Calculated properties

At the r2SCAN level, CaHg2P2 (P-3m1) shows a computed energy gap of 0.00 eV.
According to r2SCAN, BiTlF$_4$ (P4/mmm, No. 123) has a computed energy gap of 4.04 eV.
At the HSE06 level, KTeSe (P4$_1$2$_1$2, No. 92) shows a computed energy gap of 2.14 eV.
According to HSE06, orthorhombic perovskite NbRbO$_3$ has a computed energy gap of 3.60 eV.
According to HSE06, SrHgO2 (P63/mmc) has a computed energy gap of 4.03 eV.
At the HSE06 level, HfLu$_2$K$_2$O$_6$ (C2/m, No. 12) shows a computed energy gap of 5.85 eV.
According to r2SCAN+U, MnLiF$_3$ (R3c, No. 161) has a computed energy gap of 4.50 eV.
According to HSE06, LiClO$_2$ (C2/m, No. 12) has a computed energy gap of 4.65 eV.
At the HSE06 level, Si2O3I2 (P321) shows a computed energy gap of 5.13 eV.
At the r2SCAN+rVV10 level, KI3Br3 (P1) shows a computed energy gap of 1.69 eV.
At the HSE06 level, MgLiBN$_2$ (I-4m2, No. 119) shows a computed energy gap of 3.82 eV.
At the HSE06+D3 level, cubic Ca$_3$AsI$_3$ (Pm-3m, No. 221) shows a computed energy gap of 1.99 eV.
At the HSE06 level, N3O5F (P1) shows a computed energy gap of 4.02 eV.
At the r2SCAN+U level, VLi$_5$O$_2$F$_4$ (P-3m1, No. 164) shows a computed energy gap of 1.13 eV.
According to HSE06, InIBr2Cl2 (C2/m) has a computed energy gap of 1.97 eV.
According to HSE06, Li$_2$ICl (Fd-3m, No. 227) has a computed energy gap of 4.53 eV.
According to an optimally tuned hybrid with spin-orbit coupling, ZnBeK$_2$As$_2$ (Pmmn, No. 59) has a computed energy gap of 1.85 eV.
According to r2SCAN, ZrCuNaSe$_3$ (Pnma, No. 62) has a computed energy gap of 0.51 eV. Experiment gives it a band gap of 1.0 eV (powder, diffuse reflectance).
According to r2SCAN, BeOHF (Pmn2$_1$, No. 31) has a computed energy gap of 6.57 eV.
According to HSE06, BiSbO$_3$ (F-43m, No. 216) has a computed energy gap of 3.61 eV.
At the HSE06 level, AgCaI$_3$ (R-3c, No. 167) shows a computed energy gap of 4.15 eV.
According to r2SCAN+rVV10, LiB3O5 (I-42d) has a computed energy gap of 6.27 eV. Measurements on LiB3O5 (Pna21) find a band gap of 7.75 eV (298 K, direct).
At the r2SCAN+rVV10 level, AlPO$_4$ (C222$_1$, No. 20) shows a computed energy gap of 6.31 eV. Experiment gives AlPO4 (phase not stated) an optical gap of 8.1 eV.
According to r2SCAN+rVV10, NaTmTi2O6 (Pmn21) (remark: 4f levels left out) has a computed energy gap of 2.94 eV.